* Ti2NbSn in #123: PBEsol directionally averaged resistivity–mean free path product 12.40 10⁻¹⁶ Ω m², basal-plane ρλ 11.82 10⁻¹⁶ Ω m², ρλ along the c-axis 13.74 10⁻¹⁶ Ω m², Hill-averaged Poisson ratio 0.301, isotropic aggregate V_P 5.417 km/s, speed of sound (shear waves, polycrystal) 2.889 km/s
* D022 NbGa3, [001] axis strained uniaxially by +0.8%: PET-OMat-S (machine-learned potential) (remark: without LO-TO splitting) maximum zone-center phonon frequency (no LO-TO splitting) 235 cm-1
* Mo2Ru3Ni in #187: RPA@r2SCAN (remark: doubtful: it includes the strain energy of another functional's geometry) formation enthalpy 0.13 eV atom⁻¹
* Ni3N (nickel nitride) in #182: PET-OMAD-S (machine-learned potential) mean atomic volume 9.5 Å³ per atom
* RuPSe in #14, in the RuAsSe lattice: PBE0 theoretical lowest direct band-gap energy E_dir 2.025 eV
* GeGa2O4 in #40: PBEsol mean atomic volume 14.6 Å³ per atom
* LuCu4In in F-43m, +3.6% biaxial strain in the (001) plane: OFR2 theoretical band gap E_g 0.00 eV
* NbMoN in #129: HSE06 elastic tensor component C33 572.8 GPa, elastic tensor component C44 146.8 GPa, Hill-averaged Poisson ratio 0.256, isotropic aggregate V_P 7.888 km/s, speed of sound (shear waves, polycrystal) 4.519 km/s, θ_D from the mean sound velocity 649.6 K
* L12 FePt3 in #221, +0.8% biaxial strain parallel to (001): WC (remark: not the ground state) theoretical band gap E_g 0.00 eV
* HP-Bi2O3 in P31c, -0.8% biaxial strain in the (10-10) plane: r2SCANh+SOC mean atomic volume 15.9 Å³ per atom; vs experiment: unstrained Bi2O3 (P-421c): volume 16.88 Å³/atom (diffraction)
* In3AlSb4 in R3m: HSE06 softest optical mode frequency at q = 0 (negative if unstable) 31.63 cm-1
* KInCl3 in #146: PBEsol mean high-frequency relative permittivity 3.542, orientationally averaged refractive index in the long-wavelength limit 1.882
* CsCu2BiCl6 in #148: LDA G_H 3.27 GPa, Hill-averaged Young's modulus 9.34 GPa, elastic tensor component C11 27.89 GPa, elastic tensor component C12 17.16 GPa, elastic tensor component C13 19.19 GPa
* Mg2HgZn3Te6 in #156, in the Cd2HgZn3Te6 lattice: HSE06 theoretical lowest direct band-gap energy E_dir 1.361 eV
* Ag2CdGeS2Se2 in Fmm2: r2SCAN mean atomic volume 24.7 Å³ per atom
* Li2GeI4 in #12: PBEsol G_H 8.62 GPa, Hill-averaged Young's modulus 22.60 GPa, Hill-averaged Poisson ratio 0.311, isotropic aggregate V_P 2.588 km/s, speed of sound (shear waves, polycrystal) 1.354 km/s
* RuCo2Ni2 in #12: MS-PBEl DOS within ~0.4 eV of E_F 1.146 states/eV per atom, spin polarization near E_F -37.69 %, highest spin magnetic moment among all atomic sites 1.854 Bohr magnetons
* Zr2Ni2Sn in Cmmm, +1.5% biaxial strain in the (010) plane: OFR2 mean atomic volume 17.6 Å³ per atom; vs experiment: unstrained Zr2Ni2Sn (P4/mbm): volume 17.05 Å³/atom (diffraction)
* Ga2AlN2As in #8, in the Ga2AlN2P lattice: PBEsol DOS within ~0.2 eV of E_F 0.072 states/eV per atom
* InGeSb in R-3m: PET-OMAD-S (machine-learned potential) mean atomic volume 30.8 Å³ per atom
* La2NCl in #166: PBEsol (remark: doubtful: two programs disagree under PBEsol) ρλ along the c-axis 154.5 10⁻¹⁶ Ω m²
* CdZrAg in P63/mmc: BLYP mean atomic volume 21.1 Å³ per atom
* Ca2Ag3 in #164: HSE06 mean atomic volume 27.2 Å³ per atom
* SnSTe in P21/c: HSE06+D3(BJ) mean atomic volume 30.7 Å³ per atom
* PdNi2Ge4 in R-3m, +4.5% biaxial strain in the (0001) plane: r2SCAN (remark: without LO-TO splitting) maximum zone-center phonon frequency (no LO-TO splitting) 266 cm-1
* LaO (lanthanum monoxide) in #217: SevenNet-0 (machine-learned potential) formation enthalpy -2.77 eV atom⁻¹
* MgGa2SiO6 in I4/m: LDA (remark: doubtful: it includes the strain energy of another functional's geometry) formation enthalpy -2.24 eV atom⁻¹
* In6P2As3Sb in #25: r2SCAN mean atomic volume 28.6 Å³ per atom
* Ag3PoF in Pm-3m: LDA DOS within ~0.4 eV of E_F 0.211 states/eV per atom
* MgCd2Be2Te5 in #119, [001], [110] shear strain component = +1.12%: r2SCAN mean nearest-neighbour distance 2.645 Å, d_min(Mg–first shell) 2.756 Å, maximum distance from Mg to its first-shell neighbors 2.762 Å
* Ti4Ga3Hg in #139: HSE06 formation enthalpy -0.40 eV atom⁻¹
* SrMgZnAl2 in I-4m2, on the lattice of SrMgZnGa2: HSE06 DOS within ~0.2 eV of E_F 0.360 states/eV per atom